Calculated properties

We ran r2SCAN meta-GGA on Zr3V3C2N4 (space group P3m1) and found that its density of states within about 0.4 eV of the Fermi level is 0.514 states/eV per atom. We ran r2SCAN meta-GGA on ordered Mg0.5Zn0.5Sr (space group No. 123) and found that its volume is 32.9 Å³/atom. We ran r2SCAN meta-GGA on HgAu2SiS3Se (space group No. 8) (remark: without LO-TO splitting) and found that its top optical phonon is 503 cm-1. We ran mBJ on LiNbIrTl (space group F-43m) and found that its calculated band gap is 0.76 eV. We ran r2SCAN meta-GGA on Sn5S2Se2Te (space group No. 160) (+2.4% biaxial strain in the (10-10) plane) (remark: doubtful: the cells may differ in a second way, such as a distortion that only some of them made, so their differences needn't come from the stated change) and found that its mean distance to the nearest neighbour is 2.812 Å, its shortest distance from Sn to its first shell of neighbours is 2.713 Å and its longest distance from Sn to its first shell of neighbours is 3.434 Å. We ran PET-OMAD-S+D3(BJ) (machine-learned potential) on GePTe3 (space group No. 148) (+1.5% biaxial strain in the (0001) plane) and found that its volume is 25.7 Å³/atom. We ran revPBE0 on post-perovskite MgGeO3 (space group No. 63) and found that its volume is 9.2 Å³/atom. Experimentally, MgGeO3 (C2/c) has a volume of 10.88 Å³/atom (293 K, diffraction). When LuHBrI (space group P63mc) is calculated with r2SCAN+rVV10, the calculated band gap is 3.51 eV. When PbTiO3 (space group P21/m) (+3% biaxial strain in the (100) plane) is calculated with r2SCAN-L, the energy relative to the unstrained cell is 6.474 meV/atom and the mean in-plane stress, positive in tension is 2.545 GPa. We ran r2SCAN meta-GGA on ScGaAl2N4 (space group P2/m) and found that its lowest optical phonon at the zone centre (negative if imaginary) is 157.4 cm⁻¹, its mean lattice thermal conductivity at 300 K is 12.75 W/(m K) and its mean lattice thermal conductivity at 300 K with a single isotope of each element is 12.79 W/(m K). When In2Si2O7 (space group C2/m) is calculated with DFT (PBEsol), the shear modulus (Hill average) is 62.95 GPa, the Young's modulus (Hill average) is 167.2 GPa, the Poisson's ratio (Hill average) is 0.328, the longitudinal speed of sound in a polycrystal is 7.005 km/s, the transverse speed of sound in a polycrystal is 3.543 km/s and the elastic Debye temperature is 516.9 K. We ran HSE12s on Cu2NiAl3 intermetallic (space group No. 123) and found that its lowest optical phonon at the zone centre (negative if imaginary) is 118.2 cm⁻¹. We ran PBEsol+D3(BJ) on SnInTlZnP4 (space group No. 82) and found that its mean electron mass is 0.04 m_e. When K3Cs3TeS2Se3 (space group No. 146) is calculated with r2SCAN meta-GGA, the hole mass (harmonic mean over directions) is 3.212 m_e and the highest zone-centre vibration of the computed cell is 369.2 cm⁻¹. We ran SevenNet-l3i5 (machine-learned potential) on ordered Mg0.75Zn0.25O (space group No. 123) and found that its volume is 9.8 Å³/atom. When ZrSn3S7Te (space group No. 156) is calculated with DFT-LDA (remark: doubtful: it includes the strain energy of another functional's geometry), the energy of formation is -0.80 eV/atom.